First-principles data

In experiments on TaS2 (Fmm2), the volume is 35.06 Å³/atom (diffraction).
Q: What does r2SCAN+D3(BJ) give for 4Hb-TaS₂?
A: The average volume per atom is 19.1 A^3/atom.

Task: estimate the PET-OMAD-S (machine-learned potential) result for Cu2ZnSnS4 (P-42m) (-2.4% biaxial strain in the (001) plane).
Answer: wavenumber of the lowest-lying optical phonon at the Brillouin zone centre (negative if imaginary) 64.72 cm^-1

Task: estimate the HSE06 hybrid DFT result for RbKCaSnO₄ (#10).
Answer: calculated electronic band gap 3.79 eV

Q: What does DFT (PBEsol) give for Ga₂Al₅InN₈ (#6)?
A: The static dielectric constant is 9.6.

Experimentally, unstrained Al (Fm-3m) has a resistivity of 2.8 μΩ cm (bulk value).
Q: What does r2SCAN meta-GGA give for Al (#225) (under uniaxial strain of -1.2% in the [111] direction)?
A: The resistivity ρ at 300 K is 2.1 μΩ·cm.

Task: estimate the SG4 result for tetragonal scheelite BiVO₄ (+2% (001) biaxial strain).
Answer: calculated minimum direct energy gap 2.158 eV

Q: What does PET-OMAD-S (machine-learned potential) give for YPd₃P (#107) (remark: without LO-TO splitting)?
A: The highest phonon wavenumber at q = 0 (without LO–TO splitting) is 422 cm^-1.

Task: estimate the r2SCAN meta-GGA result for PtRh (Pmmn).
Answer: DOS within ~0.2 eV of EF 1.623 states/eV per atom, avg. Fermi velocity vF 3.414 10⁵ m/s, GH 114.2 GPa, Hill Young's modulus EH 301.2 GPa, polycrystalline Poisson's ratio ν (Hill average) 0.319 and longitudinal sound speed in the polycrystalline material 5.027 km/s

As measured, SrMoO4 (I41/a) has a formation enthalpy of -1561.1 kJ/mol, or -2.6966 eV/atom (298 K).
Q: What does r2SCAN meta-GGA give for SrMoO₄ (#63)?
A: The formation energy per atom is -2.71 eV per atom.

As measured, Fe (Fm-3m) at ambient pressure has a volume of 11.58 Å³/atom (diffraction).
Task: estimate the r2SCAN meta-GGA result for Fe (#225) (at a pressure of 7.5 GPa) (remark: doubtful).
Answer: average volume per atom 9.7 A^3/atom

Task: estimate the rVV10 result for OsGaOCl₄ (#12).
Answer: average volume per atom 21.1 A^3/atom

Task: estimate the DFT-LDA result for VSi₂ (#70) (-1.5% (100) biaxial strain).
Answer: DOS within ~0.2 eV of EF 0.503 states/eV per atom

Q: What does r2SCAN meta-GGA give for CsSnGaF6 (P1)?
A: The K0 is 21 GPa.

Q: What does HISS+SOC give for TaAu5 (C2/m)?
A: The DOS within ~0.2 eV of EF is 0.307 states/eV per atom.

Task: estimate the HSE06 hybrid DFT result for Ta₃W₅ (#25).
Answer: calculated electronic band gap 0.00 eV

Q: What does DFT-LDA give for NbTaC₂ (#99) (remark: doubtful: it includes the strain energy of another functional's geometry)?
A: The formation energy per atom is -0.66 eV per atom.